Calculated properties

1. SbGaO3 (space group Pm-3m): mBJ calculated smallest direct gap 1.815 eV
2. cubic CsPbCl$_{3}$: GW (G0W0 from PBE) calculated smallest direct gap 3.429 eV
3. Xe (space group P6$_{3}$/mmc): r2SCAN+rVV10 calculated smallest direct gap 6.825 eV; vs lab value: Xe (Fm-3m): band gap 9.33 eV (limit of the j=3/2 exciton series)
4. Na$_{2}$SrSe$_{2}$ (space group P$\bar{3}$m1): HSE06 hybrid DFT calculated smallest direct gap 3.335 eV, hole mass (harmonic mean over directions) 1.323 m_e
5. CS2 (space group Cmce): GW (G0W0 from r2SCAN) calculated smallest direct gap 6.239 eV
6. Mg2CuScSe4 (space group I-4), at 6 GPa: AM05 calculated smallest direct gap 2.183 eV
7. Mn$_{2}$InTaO$_{6}$ (space group R3): r2SCAN-L calculated smallest direct gap 1.798 eV
8. W3MoS8 (space group P-6m2): r2SCAN+D3(BJ) calculated smallest direct gap 1.551 eV; vs lab value: Mo0.25W0.75S2 (alloy, P63/mmc): optical gap 1.9 eV (1 layer, reflectance contrast at room temperature)
9. ordered Mg$_{0.5}$Cd$_{0.5}$S$_{0.5}$Se$_{0.5}$ (space group R3m), uniaxial strain ε = -1.5% along [0001]: r2SCAN+D4 calculated smallest direct gap 1.803 eV
10. Lu$_{3}$AlO$_{6}$ (space group Cmc2$_{1}$): HSE06 hybrid DFT calculated smallest direct gap 5.816 eV
11. Cd6S5Te (space group R3), +1% uniaxial strain along [1-100]: r2SCAN meta-GGA calculated smallest direct gap 1.348 eV
12. Ba$_{2}$BiTaO$_{6}$ (space group R$\bar{3}$), at 12 GPa: HSE06@PBE calculated smallest direct gap 3.386 eV; vs lab value: Ba2BiTaO6 (R-3): band gap 3.2 eV (film, 40 nm, optical absorption)
13. Ga5P3As2 (space group C2): DFT (PBEsol) calculated smallest direct gap 1.245 eV; vs lab value: GaP0.6As0.4 (alloy, F-43m): smallest direct gap 2.16 eV (polycrystal, 1e+17 carriers per cm³, 300 K, electroreflectance)
14. Sc3CuSiS7 (space group P63), +3.38% shear strain between [1-100] and [11-20]: HSE06 hybrid DFT calculated smallest direct gap 2.581 eV
15. BaCrO$_{4}$ (space group I4$_{1}$/a), at 5 GPa: B1WC calculated smallest direct gap 4.098 eV; vs lab value: BaCrO4 (Pnma) at ambient pressure: band gap 2.63 eV (powder, UV-visible diffuse reflectance)
16. ZnTe (space group R3m): EV93 calculated smallest direct gap 1.714 eV; vs lab value: ZnTe (F-43m): band gap 2.26 eV
17. C$_{3}$H$_{7}$NO$_{2}$Te (space group P2$_{1}$2$_{1}$2$_{1}$): HSE12s calculated smallest direct gap 4.469 eV
18. ordered CoPTe$_{0.625}$Se$_{0.375}$ (space group P1), -3% (001) biaxial strain, out-of-plane dimension fixed: GW (G0W0 from PBEsol) calculated smallest direct gap 0.910 eV
19. CH6F6N3As (space group R-3m), at 4.5 GPa: B3LYP calculated smallest direct gap 5.106 eV
20. ordered GaP$_{0.4}$As$_{0.2}$Sb$_{0.4}$ (space group I$\bar{4}$m2): revTPSS calculated smallest direct gap 0.385 eV
21. B2SbAs (space group Cm), +3% uniaxial strain along [100]: HSE06 hybrid DFT calculated smallest direct gap 1.134 eV, hole mass (harmonic mean over directions) 0.279 m_e, energy relative to the unstrained cell 11.08 meV/atom, uniaxial stress, positive in tension 7.469 GPa
22. K$_{3}$AsP$_{2}$ (space group C2/c): DFT (PBEsol) calculated smallest direct gap 0.579 eV
23. In$_{6}$MoO$_{12}$ (space group R$\bar{3}$): HSE06 hybrid DFT calculated smallest direct gap 3.820 eV
24. Bi2In2Sb2Se9 (space group C2/m): HSE06+D3(BJ) calculated smallest direct gap 0.865 eV
25. BaMoS$_{4}$ (space group I4$_{1}$/a), +1.6% equibiaxial strain in (001): DFT (PBEsol) calculated smallest direct gap 1.042 eV
26. ScCd$_{3}$AlO$_{6}$ (space group R3m): r2SCAN meta-GGA calculated smallest direct gap 1.107 eV
27. Sn$_{2}$ZnO$_{2}$Cl$_{2}$ (space group C2/m): HSE06 hybrid DFT calculated smallest direct gap 3.338 eV
28. Cs$_{4}$BeAs$_{2}$ (space group R$\bar{3}$m): HSE06 hybrid DFT calculated smallest direct gap 1.762 eV
29. ordered Si$_{0.5}$Ge$_{2.5}$N$_{4}$ (space group Pm), [001]–[010] shear strain: +3.6%: M06-2X calculated smallest direct gap 7.493 eV
30. C6H8N10O10 (space group P-1), +1% biaxial strain in the (001) plane, other dimensions held: HSE06+D3 calculated smallest direct gap 3.648 eV, energy relative to the unstrained cell -0.133 meV/atom, mean in-plane stress, positive in tension 0.613 GPa
31. Zn4S2SeTe (space group Pm), -2.4% biaxial strain in the (001) plane, other dimensions held: GW (G0W0 from r2SCAN) calculated smallest direct gap 1.952 eV
32. ordered Ga$_{0.375}$Al$_{0.625}$N (space group Pm), ordering with Pm symmetry, 58% of pairs unlike: DFT-LDA calculated smallest direct gap 3.334 eV